Q: What does MACE-MPA-0 (machine-learned potential) give for CuPtCo [P3m1, no. 156]?
A: The energy of formation is 0.03 eV/atom.

Task: estimate the PET-OMat-S (machine-learned potential) result for SnWO5 [I4mm] (at 1.5 GPa).
Answer: volume 19.0 Å³/atom

Q: What does DFT (PBE) give for PbSc$_2$Se$_4$ [Pnma, no. 62]?
A: The density is 5.794 g/cm³, the mean distance to the nearest neighbour is 2.760 Å, the lattice constant a is 12.41 Å, the lattice constant b is 3.941 Å, the lattice constant c is 14.37 Å and the mean distance from the Se site to its 3 nearest neighbours is 2.729 Å.
In experiments on PbSc2Se4 (orthorhombic), the density is 5.9808 g/cm³ (calculated from lattice parameters, X-ray diffraction).

Q: What does SevenNet-0 (machine-learned potential) give for zircon-type gadolinium vanadate?
A: The volume is 14.2 Å³/atom.
In the lab, it shows a volume of 13.86 Å³/atom (293 K, diffraction).

Task: estimate the DFT (PBEsol) result for chalcopyrite SnMgAs$_2$ [I$\bar{4}$2d, no. 122].
Answer: hole mass (harmonic mean over directions) 0.114 m_e, shear modulus (Hill average) 21.49 GPa, Young's modulus (Hill average) 56.57 GPa, elastic constant C11 69.75 GPa and elastic constant C12 41.63 GPa

Q: What does DFT (PBE) give for WTiO$_5$ [Amm2, no. 38]?
A: The energy of formation is -2.44 eV/atom.

Q: What does DFT (PBEsol) give for Fe2Pt3Ni3 [P4mm] (+0.75% biaxial strain in the (001) plane)?
A: The lattice constant a is 3.774 Å, the lattice constant c is 7.101 Å, the density is 14.34 g/cm³, the mean distance to the nearest neighbour is 2.517 Å, the shortest distance from Pt to its first shell of neighbours is 2.547 Å and the longest distance from Pt to its first shell of neighbours is 2.750 Å.

Q: What does PET-MAD-S 1.6 (machine-learned potential) give for Ca3PSb [Pmm2]?
A: The lowest optical phonon at the zone centre (negative if imaginary) is 62.85 cm⁻¹.

Q: What does HSE06 hybrid DFT give for ordered Zr$_{0.25}$Ti$_{0.75}$O$_2$ [P1, no. 1]?
A: The calculated band gap is 3.81 eV.

Q: What does PET-OMat-S (machine-learned potential) give for Ti$_5$HfC$_3$N$_3$ [Pm, no. 6] (+4.5% shear, axes [001] and [010])?
A: The energy relative to the unstrained cell is 11.59 meV/atom and the shear stress is 8.051 GPa.

Task: estimate the PBE+D3(BJ) result for CuPO$_2$H$_2$ [C2/m, no. 12].
Answer: calculated band gap 1.06 eV

Task: estimate the GLLB-SC result for t-zirconium dioxide (+1.12% shear, axes [110] and [001]).
Answer: calculated smallest direct gap 7.325 eV
Measurements on ZrO2 (tetragonal, P42/nmc) find a smallest direct gap of 5.87 eV (film, nanostructure, 5 nm layers in Al2O3 nanolaminate, Al2O3 absorption subtracted, optical transmission and reflection).

Task: estimate the r2SCAN meta-GGA result for KO3Br [R3m].
Answer: mean electron mass 0.66 m_e

Q: What does r2SCAN meta-GGA give for HgCd3S2Se2 [P3m1]?
A: The lowest optical phonon at the zone centre (negative if imaginary) is 22.81 cm⁻¹.

Q: What does DFT (PBE) give for Sn$_8$PtPd [C222, no. 21]?
A: The volume is 25.4 Å³/atom.

Task: estimate the DFT (PBE) result for NiHfSi$_2$ [Pmn2$_1$, no. 31] (ε_[100] = +0.75%, uniaxial).
Answer: lattice constant a 3.895 Å, lattice constant b 5.669 Å, lattice constant c 5.164 Å, density 8.544 g/cm³, mean distance to the nearest neighbour 2.467 Å and shortest distance from Ni to its first shell of neighbours 2.380 Å